According to optB88-vdW, rhombohedral MgO6Sc2Si (R-3, #148) (remark: doubtful) has a directionally averaged hole effective mass (harmonic mean) of 2.391 m_e.
According to PBEsol, CoCu2Al2 (Imm2) has a mean density of states in a window of roughly ±0.2 eV centred on E_F of 0.441 states/eV per atom.
At the HSE06 level, CaTl2Bi2 (Cmcm) shows an E_f of -0.3 eV per atom.
According to HSE06, cubic Bi3Ga4P (P-43m, #215) (lattice parameters set to Ga4AsBi3 values) has a theoretical energy gap of 0.0 eV.
In the lab, YCl3 (C2/m) shows a volume of 31.05 Å³/atom (diffraction). According to PBEsol, orthorhombic YCl3 (yttrium(III) chloride) (Pmmn, #59) has an average volume per atom of 28 Å³/atom.
According to r2SCAN, Mg2Sn3O8 (C2/m) has a mean Sn-site bond distance (CN = 6) of 2.076 Å.
According to PBEsol+D3(BJ), CH7Ga3O (P-1) has a theoretical energy gap of 2.6 eV.
At the r2SCAN level, trigonal MoN2Ta (P-3m1, #164) shows a mean density of states in a window of roughly ±0.4 eV centred on E_F of 0.361 states/eV per atom.